DFT results

Crystal & Symmetry & System & experiment & Method & Remark & Result \\
\hline
WVS3Se & P3m1, #156 & (0001)-plane biaxial strain: +1.5% & - & r2SCAN+D3(BJ) & - & density of states within about 0.2 eV of the Fermi level 0.244 states/eV per atom; spin polarisation near the Fermi level -39.97 %; largest spin moment on one atom 1.023 μB; energy relative to the unstrained cell 6.224 meV/atom; mean in-plane stress, positive in tension 3.386 GPa \\
calcium vanadium oxide CaV2O6 & C2/m, #12 & - & - & HSE06+BSE & - & binding energy of the lowest direct exciton 1.824 eV; energy of the lowest bright exciton 2.691 eV; refractive index at 589 nm with excitons 2.121 \\
Al2S2Se & Immm, #71 & - & - & DFT (PBEsol) & - & transverse speed of sound in a polycrystal 3.724 km/s; elastic Debye temperature 459.3 K \\
GaS & R-3m & - & GaS (3-layer polytype, R-3m): band gap 2.55 eV (film, room-temperature photoluminescence) & r2SCANh & - & calculated band gap 2.5 eV \\
indium gallium aluminum arsenide InGaAlAs3 & Cc, #9 & at the lattice parameters of InGaAlP3 & - & r2SCAN meta-GGA & without LO-TO splitting & highest zone-center phonon 414 cm⁻¹ \\
Zr-W-Pt compound Zr6WPt & I4/mmm, #139 & -0.8% axial strain in the [110] direction & - & AM05 & - & density of states within about 0.2 eV of the Fermi level 1.150 states/eV per atom \\
titanium platinum tin silicide Ti2Pt2SnSi & R3m, #160 & - & - & DFT (PBEsol) & doubtful & mean electronic relative permittivity 19.38; long-wavelength refractive index (mean over directions) 4.402 \\
CGe2Si5 & I-42m, #121 & - & - & r2SCAN50 & - & volume 17 Å³ per atom \\
potassium rubidium aluminum telluride KRbAl2Te4 & P2/m, #10 & - & - & evGW0@r2SCAN & - & calculated smallest direct gap 3.461 eV \\
cubic BN & - & +3.6% axial strain in the [001] direction & unstrained BN (cubic (c-BN), F-43m): density 3.49 g/cm³ & HSE06 hybrid DFT & - & density 3.461 g/cm³; mean distance to the nearest neighbour 1.570 Å; shortest distance from N to its first shell of neighbours 1.570 Å; longest distance from N to its first shell of neighbours 1.570 Å; mean transverse strain -0.570 % \\
Sc-Zr-Zn-Ga compound ScZrZn4Ga2 & P-6m2, #187 & - & - & r2SCAN meta-GGA & - & volume 17 Å³ per atom \\
Ge4SeTe3 & Cmmm & - & - & r2SCAN50 & doubtful: the k-mesh, or the interpolation on it, may be too coarse & calculated smallest direct gap 1.651 eV \\
BVO4 & I-4, #82 & - & - & HSEsol & - & lowest optical phonon at the zone centre (negative if imaginary) 89.00 cm⁻¹ \\
CaMgO2 & Pmmn & +0.8% biaxial strain in the (001) plane & - & HSE06 hybrid DFT & - & calculated band gap 5.8 eV \\
Mg-Y compound Mg5Y3 & I4/mmm, #139 & - & - & vdW-DF2 & - & density of states within about 0.2 eV of the Fermi level 0.829 states/eV per atom \\
Ti-Au-In-Ga compound Ti2Au2In3Ga & Fmmm, #69 & - & - & PET-MAD-S 1.6 (machine-learned potential) & - & volume 18 Å³ per atom \\
Sr-Ag compound Sr2Ag & I4/mmm, #139 & - & - & HSE06 hybrid DFT & - & mean Fermi velocity 4.838 10⁵ m/s \\
Pt-Au compound PtAu5 & Cmmm, #65 & (100)-plane biaxial strain: -2.4% & - & r2SCAN meta-GGA & without LO-TO splitting & highest zone-center phonon 162 cm⁻¹ \\
ZrNi6Al & P4/mmm & -1.5% biaxial strain in the (110) plane & - & r2SCAN meta-GGA & - & strain normal to the (110) plane 1.349 % \\
rubidium zinc hydride Rb2ZnH4 & I4/mmm, #139 & - & - & PET-MAD-S 1.6 (machine-learned potential) & - & formation energy -0.2 eV per atom \\
wurtzite ZnS & P63mc & - & ZnS (sphalerite, F-43m): refractive index 2.37 (at 589 nm) & HSE06+BSE & - & refractive index at 589 nm with excitons 2.585 \\
titanium carbide Ti3C & Immm, #71 & - & - & HSE06 hybrid DFT & - & formation energy -0.5 eV per atom \\
wolframite-type ScTaO4 & P2/c & -0.75% biaxial strain in the (010) plane & - & HSE06 hybrid DFT & - & calculated smallest direct gap 5.865 eV; energy relative to the unstrained cell 1.420 meV/atom; mean in-plane stress, positive in tension -2.612 GPa \\
indium aluminum phosphide InAlP2 & R3m, #160 & (11-20)-plane biaxial strain: +3% & In0.5Al0.5P (zincblende random alloy, F-43m): smallest direct gap 2.6 eV (film, low-temperature optical absorption) & HSE06 hybrid DFT & - & calculated band gap 1.7 eV \\